Computed values

Crystal, Symmetry, System, Theory, Remark, Volume [Å³ per atom], measured
TaZrHf2N4, P3m1, -, r2SCAN+SOC, -, 11.4, -
AgPt6Mg, Fm-3m, -, PET-OMAD-S (machine-learned potential), -, 15.1, -
GaInCa6O2, Fm-3m, -, PBEsol+D3(BJ), -, 21.0, -
YMoO3, Pnma, -1.2% uniaxial strain along [001], DFT (r2SCAN), not the ground state, 12.2, -
BaIBr, Pnma, -, r2SCAN+D3(BJ), -, 37.2, -
Ga2In2As3Sb, P3m1, -, DFT (r2SCAN), -, 27.2, -
PtCuScMg, P4mm, -, PET-MAD-S 1.6 (machine-learned potential), -, 16.6, -
AlY2Si2, Immm, +1% biaxial strain in the (001) plane, hybrid DFT (HSE06), -, 20.5, unstrained AlY2Si2 (Immm): volume 20.17 Å³/atom (diffraction)
L12 Cu3Pt, -, +2% uniaxial strain along [110], hybrid DFT (HSE06), -, 12.9, -
antiperovskite Mg3NAs, -, at 5 GPa, MS-B86bl, -, 14.5, -
Al2Ga2GeAs2Se, C2, -, optB88-vdW, -, 24.4, -
LuCo2Ge2, I4/mmm, +3% uniaxial strain along [001], DFT (r2SCAN), -, 15.2, -